compound, symmetry, case, measured, method, result
Ca3AgO4, #221, -, -, r2SCAN, atomic volume 13 Å3/atom
Al2SnO5, P-1, -, -, DD-RSH-CAM with spin-orbit coupling, calculated DD-RSH-CAM Eg(min. direct) − Eg(fundamental) 0.00 eV
ordered InSe0.75S0.25, #8, temperature: 300, -, Boltzmann equation in r2SCAN+rVV10, "lattice thermal conductivity (κxx + κyy + κzz)/3 at room temperature (r2SCAN, BTE) 7.23 W m⁻¹ K⁻¹; lowest directional κL at room temperature (r2SCAN, phonon BTE) 1.56 W m⁻¹ K⁻¹; r2SCAN Boltzmann-transport lattice thermal conductivity anisotropy (highest/lowest direction) at room temperature 6.83; average phonon linewidth-to-frequency ratio at room temperature from the Boltzmann transport equation with r2SCAN 0.90 %; proportion of κL due to wave-like phonon tunnelling at room temperature (Boltzmann equation, r2SCAN) 1.00 %"
Sr5ZrTi4O15, R-3m, -, -, the Bethe-Salpeter equation (on r2SCAN's bands), lowest singlet exciton binding energy from the Bethe–Salpeter equation 0.467 eV; singlet–triplet energy gap ΔEST 25.3 meV
ZnAu2SnS4, #121, -, -, r2SCAN, formation energy from the elements -0.3 eV per atom
rocksalt NiO, -, -, "NiO (R-3m): band gap = 3.5 eV (4 K, optical reflectivity)", HSE06, calculated direct gap Eg^dir 5.02 eV
KBaYB6O12, #146, -, -, HSE06, calculated direct gap Eg^dir 7.14 eV
Sc3AsTe2, C2/c, -, -, r2SCAN with the coupling to phonons, Sommerfeld constant γ from r2SCAN 11.59 mJ/(mol K²)
GaSnO3, #162, -, -, "full matrix elements in PBEsol, on HSE06's bands", mobility of electrons from a full-matrix-element calculation 210 cm2/V·s
AgCN, R3m, -, -, HSE06+D3, net magnetic moment μ 0.0 μ_B/atom
Tl3FeCl5, #140, -, -, r2SCAN, largest local moment 3.38 μ_B; magnetic polarization J 0.00 T; energy of the lowest non-ferromagnetic order relative to the ferromagnetic state -1 meV per magnetic atom
V5Ge2B, I4/mcm, (310) surface, -, r2SCAN, γ_surf 2.4 J m⁻²
Mg2ZnAs2, #156, temperature: 300, -, HSE06, "lattice thermal conductivity along the most conductive direction at room temperature from the Boltzmann transport equation with HSE06 1.99 W m⁻¹ K⁻¹; directionally averaged lattice thermal conductivity κL of the isotopically pure crystal at room temperature from the HSE06 phonon BTE 1.75 W m⁻¹ K⁻¹; relative weight of the four-phonon channel in the scattering of phonons that carry heat, from HSE06-based Boltzmann transport at room temperature 12.0 %; phonon mean free path at 50% cumulative lattice thermal conductivity at room temperature (BTE, HSE06) 7.8 nm; lattice contribution to the a-axis thermal conductivity at room temperature (HSE06 + BTE) 1.99 W m⁻¹ K⁻¹; κph,b (300 K, HSE06 BTE) 1.99 W m⁻¹ K⁻¹"
AlN, F-43m, -, -, "r2SCAN with the gap of HSE06, with independent particles", k_film(193 nm) 0.22; real part of the film's complex refractive index at 193 nm 2.69
Ba3Ru2O9, #166, "wavelength: 633, thickness: 10", -, r2SCAN, average interband ε2 from 800 to 2500 nm 5.0
FeCrWO6, #102, "temperature: 300, mass of: W, mass: 127.6", -, "Boltzmann equation in PET-OMat, on a structure that the potential relaxed and DFT didn't, with W's mass set to 127.6", "wave-like tunneling fraction of κL at room temperature from the Boltzmann transport equation with a machine learning potential and one element's atomic mass altered 2.66 %; four-phonon scattering fraction for heat-carrying phonons at room temperature (BTE, MLIP, one element's mass changed) 2.5 %; phonon mean free path at 50% cumulative lattice thermal conductivity at room temperature (BTE, machine-learning potential, one element's mass changed) 61.5 nm; lattice thermal conductivity along the a axis at room temperature from the Boltzmann transport equation using a machine learning interatomic potential, with the mass of one element altered 13.89 W m⁻¹ K⁻¹; κL along b at room temperature (BTE, MLIP, one element's mass modified) 13.89 W m⁻¹ K⁻¹; phonon thermal conductivity in the c direction at room temperature from the Boltzmann transport equation using a machine-learned interatomic potential, with one element's mass altered 15.21 W m⁻¹ K⁻¹"
Na3CoO3, #2, -, volume = 13.78 Å³/atom (diffraction), r2SCAN, atomic volume 14 Å3/atom
Ba3SrRe2O9, #164, -, -, "r2SCAN, with independent particles", k_film(193 nm) 0.28; real part of the film's complex refractive index at 193 nm 2.35
Ca3Pb2Ga2SiO12, #142, -, -, HSE06, atomic volume 13 Å3/atom
Sc3Ni2, #139, -, -, "r2SCAN, harmonic", "r2SCAN frequency of the lowest optical mode at Γ (negative values denote imaginary frequencies) 99 cm⁻¹; maximum Γ-point phonon frequency ω_max (r²SCAN, no non-analytic term correction) 255 cm⁻¹; r2SCAN frequency of the softest cell-doubling mode (imaginary shown as negative) 49 cm⁻¹; frequency of the most unstable phonon mode from r2SCAN (negative, or 0 if all modes are stable) 0 cm⁻¹; ω_max (r2SCAN) 271 cm⁻¹; mode-averaged phonon frequency ω_avg from the r2SCAN meta-GGA 152 cm⁻¹"
melilite-type Ba2ZnGe2OS6, -, "wavelength: 400, thickness: 2000, diameter: 80, bias: 5, gap: HSE06, bands: semilocal", -, "HSE06, with r2SCAN's spin-orbit correction", calculated energy gap of the photodiode's absorbing layer 3.35 eV
Sc3TaN4, #194, spin-orbit: if heavy, -, "the Boltzmann equation for a metal (r2SCAN, scaled by Ziman's formula, with PBEsol's spin-orbit correction)", "ρph(77 K) from Ziman's formula (r2SCAN, with any SOC correction) 0.99 uOhm cm"
chalcopyrite CuBS2, -, (102) facet, -, r2SCAN+rVV10, γ_surf 0.7 J m⁻²
YbPtP, P-6m2, -, -, r2SCAN, calculated density 11.57 g/cm3; formation energy ΔEcp relative to the most competing phases 15 meV atom⁻¹; crystal binding energy relative to isolated atoms 5.07 eV per atom